First-principles data

Calculations on Zr$_{2}$GeSiO$_{8}$ [I-4] with HSE06@PBE yield a calculated energy gap of 6.1 eV.
With DFT (LDA), we obtain for TiSeTe [P-6m2] (remark: doubtful: it includes the strain energy of another functional's geometry) an E$_{form}$ of -0.8 eV atom⁻¹.
With DFT-PBE, we obtain for InGaAl2O6 [R3] (biaxially strained by -1.6% in the (0001) plane) an average electron effective mass of 0.29 mₑ.
With DFT-r2SCAN, we obtain for In$_{3}$AlN$_{2}$Sb$_{2}$ [Cmm2] an electronic density of states near the Fermi level (within about 0.2 eV) of 0.247 states/eV per atom.
With PBE+D3(BJ), we obtain for SnZrS4 [P-3m1] a harmonic average of the effective mass of holes over crystal directions of 0.690 mₑ.
Calculations on TaCo$_{2}$ [Fd-3m] (under biaxial strain of -1% in the (111) plane) with DFT-PBEsol (remark: doubtful) yield an average in-plane normal stress (+ tensile, − compressive) of -5.651 GPa.
Measurements on Nb2O5 (P2/m) find a band gap of 3.1 eV (monoclinic, powder, diffuse reflectance spectroscopy). Calculations on Nb$_{2}$O$_{5}$ [P2/m] with DFT-r2SCAN yield a calculated energy gap of 2.1 eV.
Calculations on MnZnSe$_{2}$ [P-6m2] with DFT-PBEsol yield a cell volume per atom of 23 Å³ per atom.
Calculations on Ni$_{3}$Ag$_{4}$ [I4/mmm] with EAM (force field) yield a bulk modulus of 112 GPa.
With rev-vdW-DF2, we obtain for GeSi$_{3}$C$_{3}$Sn [P3m1] an electronic density of states near the Fermi level (within about 0.4 eV) of 0.150 states/eV per atom.
In the lab, unstrained GaP (F-43m) shows a volume of 20.24 Å³/atom (diffraction). Calculations on GaP (under biaxial strain of +2.4% in the (001) plane) with PBE+D3 yield a cell volume per atom of 21 Å³ per atom.
Calculations on RuIr$_{3}$Sn$_{4}$ [R3] with PET-OMat-S (machine-learned potential) yield a single-crystal elastic constant C44 of 53.09 GPa.
With PET-OMat-S (machine-learned potential), we obtain for TlAlTi$_{2}$S$_{6}$ [Pmm2] (remark: doubtful: it relaxed to a cell whose proportions differ from the given one's by over 8%) a bulk modulus of 18 GPa.
With DFT-PBE, we obtain for Li2NbAsO6 [R-3] a bulk modulus of 157 GPa.
Calculations on InLiO [P-42m] with DFT-r2SCAN yield an E$_{form}$ of -1.0 eV atom⁻¹.
Calculations on SnSiO$_{4}$ [P2] with DFT-PBEsol yield an average electron effective mass of 0.46 mₑ.
In experiments on YN (Fm-3m), the smallest direct gap is 1.45 eV (powder, optical absorption edge). Calculations on rock-salt YN [Fm-3m] with PBE0 yield a calculated smallest direct gap of 2.304 eV.
Calculations on MgCdZn$_{2}$S$_{4}$ [P3m1] (under biaxial strain of -1.5% in the (0001) plane) with mBJ yield an average electron effective mass of 0.30 mₑ.
When Ga2S3 (monoclinic, Cc) is measured, the band gap is 3.05 eV (single crystal, 300 K, thermoreflectance). With HSEsol, we obtain for Ga$_{2}$S$_{3}$ [R-3c] a calculated smallest direct gap of 1.347 eV.
Calculations on PbTiN$_{2}$ [R-3m] with PET-OMat-S (machine-learned potential) yield a lowest Γ-point phonon frequency excluding acoustic modes (imaginary reported as negative) of -180.3 1/cm.
With DFT-PBEsol, we obtain for Pb$_{2}$TiZrO$_{6}$ [Amm2] a harmonic average of the effective mass of holes over crystal directions of 0.537 mₑ.
With DFT-PBEsol, we obtain for B1 LiCl (under biaxial strain of +1% in the (001) plane) (remark: doubtful) a harmonic average of the effective mass of holes over crystal directions of 1.110 mₑ.
With PET-MAD-S 1.6 (machine-learned potential), we obtain for Ag2CuSn [Pmn21] (-1.5% biaxial strain in the (001) plane) a cell volume per atom of 17 Å³ per atom.
With PET-MAD-S 1.6 (machine-learned potential), we obtain for HfZr3O8 [C2/m] (at 8 GPa) a cell volume per atom of 11 Å³ per atom.